With DFT (PBEsol), we obtain for RhNi3Cu4 (I4/mmm) (at 10 GPa) a net magnetization of 0.1 μ_B/atom.

Calculations on Cd2SnGeP3As (Pc) with DFT (PBEsol) yield a theoretical band gap Eg of 0.0 eV.

With DFT (PBEsol), we obtain for cubic Ru21B6Sn2 (Fm-3m) a formation energy of -0.1 eV per atom.

With DFT (r2SCAN), we obtain for monoclinic molybdenum diarsenide (C2/m) an a-axis lattice constant of 9.072 Å, a unit-cell parameter b of 3.327 Å, a length of lattice vector c of 7.744 Å, a crystal density of 8.014 g/cc, an average nearest-neighbor distance of 2.545 Å and an angle between the a and c axes of the conventional cell of 119.4 °. As measured, it has a = 9.07, b = 3.3, c = 7.73 Å (powder, X-ray diffraction, on the paper's own axes).

With hybrid DFT (HSE06), we obtain for YF3 (P63/mmc) (on the lattice of PuF3) a theoretical direct band gap of 9.373 eV.

With PET-OMAD-S (machine-learned potential), we obtain for Cu3AgPd5 (I-4m2) (remark: without LO-TO splitting) a maximum zone-center phonon frequency (no LO-TO splitting) of 254 cm⁻¹.

Calculations on monoclinic BaPd2S4 (P2_1/m) (under biaxial strain of -1.6% in the (001) plane) with DFT (r2SCAN) yield a distance from Pd to its farthest first-shell neighbor of 2.347 Å and a lattice strain Δd/d0 of the (001) planes of 1.903 %.

Calculations on monoclinic selenium(IV) oxide (C2/c) with rev-vdW-DF2 (remark: doubtful: it relaxed to a cell whose proportions differ from the given one's by over 8%) yield a conduction-band effective mass of 0.65 m0.

Calculations on AsNO (Cc) (on the lattice of PNO) with DFT (r2SCAN) yield a bulk modulus of 78 GPa.

With DFT (PBEsol), we obtain for layered perovskite strontium pyroniobate (Cmc2_1) (-4.5% biaxial (001) strain at constant perpendicular cell length) a ΔE vs. the undeformed cell of 51.37 meV/atom and an average in-plane normal stress (+ tensile, − compressive) of -14.19 GPa.

Calculations on tetragonal NbPt5Cu2 (I4/mmm) with DFT (LDA) (remark: doubtful: the average over energy may be far from the value at the Fermi level itself, and can even change the other way) yield a density of states within about 0.2 eV of the Fermi energy of 0.479 states/eV per atom.

With DFT (PBEsol), we obtain for cubic TaF3Cl (Pm-3m) a VRH Poisson's ratio of 0.362.

With DFT (r2SCAN), we obtain for cubic Ba2ZnSeO6 (Fm-3m) (+2.4% [001] uniaxial strain) (remark: doubtful: the gap is so narrow that the bands may be crossed or inverted) a theoretical direct band gap of 0.026 eV.

Calculations on orthorhombic Ca2Pt2Al (Immm) (-1.5% [001] uniaxial strain) with BLYP yield a cell volume per atom of 22 Å³ per atom.

Calculations on cubic Mg4SiGeO8 (F-43m) (under biaxial strain of +0.75% in the (001) plane) with HSE12s yield a theoretical direct band gap of 6.329 eV.

Calculations on rhombohedral Nb8CuNi3Pt12 (R-3m) with BEEF-vdW yield a cell volume per atom of 16 Å³ per atom.